hybrid DFT (HSE06) predicts that Sn3PbS3Se (No. 8) has a mean atomic volume of 26.6 A^3/atom.
DFT (PBEsol) gives Ga3AlN2Sb2 (Cmm2) a mean atomic volume of 18.4 A^3/atom.
DFT (r2SCAN) predicts that Mg2LaZn2 (No. 139) (-3% isotropic strain within the (110) plane) has a mean atomic volume of 22.1 A^3/atom.
DFT-LDA gives Zr3TiS8 (No. 166) a mean atomic volume of 21.0 A^3/atom.
vdW-DF-C09 predicts that VNi2Ga (No. 123) has a mean atomic volume of 11.7 A^3/atom. As measured, VNi2Ga (Fm-3m) has a volume of 12.23 Å³/atom (diffraction).
EAM (force field) predicts that Ti5Pd (No. 65) has a mean atomic volume of 17.5 A^3/atom.
DFT (r2SCAN) gives Be2Mg2SeTe3 (P-4m2) a mean atomic volume of 26.2 A^3/atom.
DFT (PBEsol) predicts that Cd2TiSe2S2 (No. 42) has a mean atomic volume of 26.3 A^3/atom.
DFT (PBEsol) gives CN (No. 58) a mean atomic volume of 6.1 A^3/atom.
DFT-LDA predicts that NaScOsH6 (No. 216) (at p = 8 GPa) has a mean atomic volume of 7.6 A^3/atom.
DFT-LDA predicts that LaPtNiSi (No. 160) has a mean atomic volume of 18.1 A^3/atom.
PET-OMAD-S (machine-learned potential) gives IrAgZn4Si2 (No. 187) a mean atomic volume of 15.2 A^3/atom.